Computed values

* InS (P63/mmc): PET-OMAD-S+D3(BJ) (machine-learned potential) (remark: without LO-TO splitting) highest Γ-point phonon frequency 300 cm⁻¹; vs experiment: InS (Pnnm): highest zone-centre phonon = 317.6 cm⁻¹ (single crystal, 300 K, Raman scattering)
* Sb₂SeTe₂, isolated sheet, biaxially strained in plane by +1.5%: DFT-LDA (remark: without LO-TO splitting) highest Γ-point phonon frequency 181 cm⁻¹
* TaNb5P6 (Cm): PET-MAD-S 1.6 (machine-learned potential) (remark: without LO-TO splitting) highest Γ-point phonon frequency 384 cm⁻¹
* S (sulfur) (P3₂21, trigonal), (0001)-plane biaxial strain: +0.75%: rev-vdW-DF2 (remark: without LO-TO splitting) highest Γ-point phonon frequency 478 cm⁻¹; vs experiment: unstrained S (Fddd): highest zone-centre phonon = 477 cm⁻¹ (the highest of the modes with A_g symmetry, below 20 K, by vibrational spectroscopy)